DFT results

Formula; Symmetry; Case; Functional; Remark; Result; measured
HfTiVN4; Cmc2_1; -; GFN1-xTB (tight binding); doubtful: it relaxed to a cell whose proportions differ from the given one's by over 8%; V/N 8.7 Å³/atom; -
W3TaSe8; P-6m2; -; GFN1-xTB (tight binding); -; V/N 18.7 Å³/atom; -
Sc3Zr3VBi2; P-62m; -; PET-OMat-S (machine-learned potential); -; enthalpy of formation -0.22 eV atom⁻¹; -
Ti2Co3NiAl10; Amm2; uniaxial strain ε = +0.8% along [010]; DFT (r2SCAN); -; "lattice constant a 5.491 Å; unit-cell edge length b 5.538 Å; lattice parameter c 14.31 Å; density ρ 4.587 g/cm³; mean NN distance 2.475 Å; shortest Al–X distance (X in the first shell) 2.383 Å"; -
MnCo3Al2; P-3m1; -; DFT-PBEsol; -; "electronic density of states near the Fermi level (within about 0.4 eV) 0.607 states/eV per atom; spin polarization near EF 56.03 %; largest on-site spin moment 2.685 μB"; -
Cs2TlCl5; I4mm; +1.5% uniaxial strain along [110]; HLE16; -; CBM effective mass 1.36 m₀; -
Sr2CoH5; I4mm; cell parameters taken from Sr2IrH5; DFT-PBEsol; -; compression modulus 33 GPa; -
V2SSe3; Pmm2; -; rev-vdW-DF2; -; net magnetization 0.30 μ_B/atom; -
Heusler TiCo2Al; Fm-3m; +3% uniaxial strain along [001], other dimensions held; SevenNet-0 (machine-learned potential); -; "strain-induced change in total energy 6.296 meV per atom; stress along the uniaxial loading direction (positive for tension) 5.260 GPa"; -
ordered Sr0.5Ca0.5AgO2; P-1; -; DFT (r2SCAN); -; V/N 14.4 Å³/atom; -
ZrTa5C3Ge3; P3m1; -; DFT-PBEsol; -; V/N 16.9 Å³/atom; -
TlPtBiO6; P312; +0.8% biaxial strain in the (10-10) plane; PET-MAD-S 1.6 (machine-learned potential); -; "strain-induced change in total energy 1.010 meV per atom; direction-averaged in-plane stress σip (positive for tension) 1.487 GPa"; -
MnPt2Ni8; C2/m; -; SevenNet-0 (machine-learned potential); -; "GH 63.91 GPa; Young's modulus (Voigt–Reuss–Hill average) 175.7 GPa; polycrystalline Poisson's ratio ν (Hill average) 0.375; longitudinal wave velocity of the polycrystalline aggregate 5.231 km/s; transverse wave speed cT in a polycrystalline solid 2.342 km/s; ΘD (elastic) 345.0 K"; -
BeZnSeTe; Pmm2; (010) plane strained biaxially by -3%, remaining dimensions unchanged; DFT-PBEsol; -; calculated band-gap energy 1.18 eV; -
Mn3WO6; R-3; -; TASK; not the ground state; "largest on-site spin moment 4.593 μB; optical transition energy (median) 6.301 eV"; Mn3WO6 (Ni3TeO6-type, R3): ordered moment = 4.4 μB (for Mn, 5 K, neutron powder diffraction)
CdHg5S2Te4; P3m1; -; PET-OMat-S (machine-learned potential); without LO-TO splitting; maximum zone-center phonon frequency (no LO-TO splitting) 244 cm⁻¹; -
Y2MgAl; P4/mmm; -; MS1; -; "electronic density of states near the Fermi level (within about 0.2 eV) 0.554 states/eV per atom; ⟨vF⟩ 3.472 10⁵ m/s"; -
BeHgSiSe4; I-4; -; PET-OMAD-S (machine-learned potential); -; V/N 22.8 Å³/atom; -
SnTiBr6; Fm-3m; -; DFT (r2SCAN); -; "density ρ 3.351 g/cm³; mean NN distance 2.565 Å; lattice constant a 10.86 Å; mean first-shell distance at the Br site 2.515 Å"; -
TmCuGe; P6_3mc; uniaxial strain ε = -1.2% along [11-20]; hybrid DFT (HSE06); -; calculated band-gap energy 0.00 eV; -
Cu2PbSeS2; Cc; -; PET-OMAD-S (machine-learned potential); -; enthalpy of formation -0.23 eV atom⁻¹; -
Sr2TiRuO6; P4/mmm; 67% unlike-species pairs, P4/mmm ordering; hybrid DFT (HSE06); -; calculated band-gap energy 0.00 eV; -
BiAs7Te12; Pm; -; r2SCAN+D3(BJ); -; mean first-shell distance at the Te site 2.825 Å; -
carbon disulfide; Cmce; under 1 GPa; HSE06+BSE; -; optical transition energy (median) 7.010 eV; -